With HSE06@PBE, we obtain for LiBGeO4 in I-4 a calculated VBM–CBM gap of 6.43 eV.
Calculations on GaB3SbAs3 in Ima2 with GGA-PBE yield a calculated VBM–CBM gap of 0.24 eV.
With GGA-PBEsol, we obtain for InGaNAs in R3m (-1% biaxial strain in the (11-20) plane) a calculated VBM–CBM gap of 0.00 eV.
Calculations on FeOF in Pmn21 (-3.6% biaxial strain in the (001) plane, other dimensions held) with LDA yield a calculated VBM–CBM gap of 0.74 eV.
Calculations on TaNb5As2P4 in Imm2 (-0.5% uniaxial strain along [001]) with SCAN yield a calculated VBM–CBM gap of 0.00 eV.
With HSE, we obtain for YScInN3 in C2/m a calculated VBM–CBM gap of 2.20 eV.
Calculations on BiSeCl in Pnma (on the lattice of BiSCl) with LDA yield a calculated VBM–CBM gap of 0.99 eV.
With GGA-PBE, we obtain for Si3CO8 in C2/m a calculated VBM–CBM gap of 3.16 eV.
With GGA-PBEsol, we obtain for ZrHf3Si4 in Pm (+2.4% biaxial strain in the (001) plane, other dimensions held) a calculated VBM–CBM gap of 0.00 eV.
Calculations on ZnGeN2 in R-3m with GGA-PBE yield a calculated VBM–CBM gap of 0.68 eV. Measurements on ZnGeN2 (Pna21) find a band gap of 3.4 eV (photoluminescence).
Calculations on LiCu3 in I4/mmm with PBE+D3(BJ) yield a calculated VBM–CBM gap of 0.00 eV.
With LDA, we obtain for zinc-blende PbTe in F-43m a calculated VBM–CBM gap of 0.50 eV. As measured, PbTe (rock salt, Fm-3m) has a band gap of 0.19 eV (4 K, earlier experiment).
With GGA-PBEsol, we obtain for CoZr3Ni2Si3 in P3m1 (-3% biaxial strain in the (0001) plane) a calculated VBM–CBM gap of 0.00 eV.
Calculations on a nanosheet of AlSe (+0.75% uniaxial strain along a shortest lattice vector) with HSE06@PBE yield a calculated VBM–CBM gap of 2.28 eV.
With HSEsol, we obtain for GeSiO4 in P21 (+1.5% uniaxial strain along [100], other dimensions held) a calculated VBM–CBM gap of 6.42 eV.
With LDA, we obtain for TaWSe4 in Cmmm a calculated VBM–CBM gap of 0.00 eV.